Simulation summary

At the rev-vdW-DF2 level, ReMo$_{3}$S$_{4}$Te$_{4}$ [Pm] (under 1 GPa) shows a theoretical band gap of 0.00 eV.

According to PBEsol, a freestanding sheet of Al<sub>2</sub>CaS<sub>4</sub> has a theoretical band gap of 1.66 eV.

According to MS2, rhombohedral Ni<sub>3</sub>S<sub>2</sub> has a theoretical band gap of 0.00 eV. In experiments on it, the band gap is 0 eV (a metal, no gap).

At the AM05 level, PdCo [R-3m] (-1.5% biaxial strain in the (0001) plane) (remark: not the ground state) shows a theoretical band gap of 0.00 eV. In the lab, unstrained Pd0.5Co0.5 (alloy) shows a band gap of 0 eV (metallic, no gap).

According to PBE+D3(BJ), Sb2Se3 [Pnma] (-1.5% biaxial strain in the (100) plane) (remark: doubtful) has a theoretical band gap of 0.71 eV. In experiments on unstrained Sb2Se3 (orthorhombic, Pnma), the band gap is 1.2 eV.

According to PBEsol, AlCNbTi [P-3m1] (-1.5% [0001] uniaxial strain) has a theoretical band gap of 0.00 eV.

At the HSE06@PBE level, Mo<sub>3</sub>Te<sub>8</sub>W [Pmm2] (-1% [001] uniaxial strain) shows a theoretical band gap of 1.10 eV.

At the PBE level, AgAlNi<sub>2</sub> [F-43m] shows a theoretical band gap of 0.00 eV.

According to RPBE, CaPb<sub>3</sub> [Pm-3m] has a theoretical band gap of 0.00 eV. Experiment gives it a band gap of 0 eV (L1_2, a metal, no gap).

At the GW (G0W0@PBE) level, HfSSe [P3m1] (uniaxial ε_[0001] = +4.5%, ε<sub>⊥</sub> = 0) shows a theoretical band gap of 1.31 eV.

At the HSE06 level, AlInSb<sub>6</sub>Sc<sub>2</sub>Y<sub>2</sub> [P2/m] shows a theoretical band gap of 0.00 eV.

At the GFN1-xTB (tight binding) level, rock-salt AgCl [Fm-3m] (started as P21/m) shows a theoretical band gap of 1.88 eV. Experimentally, AgCl (Fm-3m) has a band gap of 3.2 eV (rock-salt, 300 K, indirect).